Formula; Symmetry; System; Theory; Remark; Static k value; measured
CaCdSn₂O₆; Imm2; on the lattice of CaMgSn2O6; r2SCAN+D3(BJ); -; 27.3; -
Sr₂ZnO₂Cl₂; C2/m; -; r²SCAN; -; 11.0; -
RbIrS₂; R3̄m; on the lattice of KIrS2; r2SCAN+D3(BJ)-ATM; -; 9.4; -
RbNaMg2P2; P4mm; on the lattice of KNaMg2P2; PBEsol; -; 14.1; -
SrCd₂Br₅Cl; Cm; -; PBEsol; -; 6.8; -
BaCaIn₂Al₂Te₈; P422; -2% biaxial strain in the (001) plane; PBEsol; doubtful; 14.0; -
GaAlS2Se; Cm; +0.5% biaxial strain in the (100) plane; PBEsol; -; 9.4; -
K₃RbBeP₂; R3m; -; r2SCAN+D3(BJ); -; 7.6; -
Ca₄AsSeSCl; I4̄m2; -; r2SCAN+D3(BJ)-ATM; -; 11.6; -
BaTaNO₂; P4mm; -; PBEsol; doubtful; 48.5; BaTaNO2 (alloy, Pm-3m): static permittivity = 220 (film, low-frequency dielectric measurement)
CsCl-type KH; Pm3̄m; +2.4% biaxial strain in the (001) plane, other dimensions held; LDA; -; 10.6; -
SiS₂; P3₂21; -; PBEsol; -; 9.3; -
Ru₃As₇P₅; P1; +1% uniaxial strain along [010]; PBEsol; doubtful; 26.0; -
RbBrF2; R-3m; -; r2SCAN+D3(BJ); -; 5.0; -
CaSbO2Cl; P21/m; +1% biaxial strain in the (001) plane; r²SCAN; -; 13.7; -
BeMg₄SSe₄; R3m; -; PBEsol; -; 7.7; -
BeZn₄SeTe₄; Imm2; +1.5% biaxial strain in the (100) plane, other dimensions held; PBEsol; doubtful; 11.2; -
In₂AlGaS₂Te₂; Pm; -; PBEsol; -; 23.6; -
Rb2AcYSe4; P2/m; -; PBEsol; -; 12.9; -
SnGe₂Si₃N₈; R3̄m; -; PBEsol; -; 14.2; -
Cs₄AuCuAs₂; C2/m; -; r²SCAN; doubtful; 12.3; -
CsAuTe; Cmcm; -; r²SCAN; -; 7.6; -
SrTiO₃; P2₁/m; +3% uniaxial strain along [001], other dimensions held; PBEsol; -; 10.4; unstrained SrTiO3 (Pm-3m): static permittivity = 300 (microwave)
Mg₂ZnO₃; Cc; -1.2% biaxial strain in the (001) plane; r²SCAN; -; 6.3; -
AlAs; -; -2% biaxial strain in the (111) plane; PBEsol+D4; -; 11.2; unstrained AlAs (F-43m): static permittivity = 10.06 (300 K, derived from the measured refractive index)
LaVO₄; P4/nbm; at 3 GPa; r²SCAN; -; 15.4; -
Mg2SnPbS2Se2; Cm; -2% uniaxial strain along [001]; PBEsol; doubtful; 51.7; -
CsRbAg₂Se₂; P4mm; on the lattice of CsRbNa2Se2; r²SCAN; doubtful; 15.9; -
BaCaAuP; F4̄3m; -; PBEsol; doubtful; 46.0; -
HgGa₂S₂Se₂; C2; +4.5% shear strain between [100] and [010]; r²SCAN; -; 12.0; -
KTlGe2Br6; R3; -; PBEsol; doubtful; 47.6; -
powellite (CaMoO₄); -; +2% biaxial strain in the (110) plane; PBEsol; -; 12.5; unstrained CaMoO4 (scheelite, I41/a): static permittivity = 9.5 (ceramic, microwave, 2% Mo excess, sintered at 1000 C)